HSE06@PBE predicts that AuGaS3 in Cc, No. 9 has a computed band gap of 1.01 eV.

In experiments on S (native sulfur, Fddd), the band gap is 2.6 eV (approximate). HSE predicts that S in P3121, No. 152 has a computed band gap of 2.74 eV.

Experimentally, Mg3Sb2 (P-3m1) has a band gap of 0.82 eV (0 K). HSE06@PBE gives Mg3Sb2 in Pn-3m, No. 224 a computed band gap of 0.93 eV.

GGA-PBE gives RuV2WO10 in Pmn21, No. 31 (ε_biax = +2% in the (001) plane) a computed band gap of 0.00 eV.

As measured, LiTaO3 (R3c) has a band gap of 4.8 eV (powder, UV-vis diffuse reflectance). GW (G₀W₀@LDA) predicts that LiTaO3 in Pm-3m has a computed band gap of 3.94 eV.

RPBE gives CsGaS2-mC16 in C2/c, No. 15 (ε_biax = +1.2% in the (001) plane) a computed band gap of 2.99 eV.

GW (G₀W₀@PBE) predicts that ordered Sc0.5In0.5N in R-3m, No. 166 has a computed band gap of 2.66 eV.

optB88-vdW predicts that ScNbPS2 in R3m, No. 160 (under biaxial strain of -1.5% in the (0001) plane, other dimensions fixed) has a computed band gap of 0.00 eV.

As measured, AlAs (F-43m) has a band gap of 2.16 eV (approximate). HSE predicts that zincblende AlAs has a computed band gap of 2.12 eV.

GW (G₀W₀@PBE) gives Hf3ZrO8 in C2/m a computed band gap of 5.52 eV.

B3LYP gives O3-type NaCrS2 in R-3m (-3% biaxial strain in the (0001) plane) a computed band gap of 2.63 eV.

GGA-PBEsol gives LaLuTaNbO8 in P2 (+2% biaxial strain in the (010) plane, other dimensions held) a computed band gap of 3.49 eV.

r2SCAN+D3(BJ) gives In4GaAlN6 in Cm (-2.4% uniaxial strain along [100]) a computed band gap of 0.94 eV.

revPBE predicts that TaNb2 in Fmmm, No. 69 (ε_biax = -1.6% in the (001) plane) has a computed band gap of 0.00 eV.

PBE+SOC predicts that ordered Cd0.5Zn0.5Te in P3m1, No. 156 has a computed band gap of 0.56 eV.

GGA-PBEsol gives Zr2TiN3 in P21/m, No. 11 a computed band gap of 0.00 eV.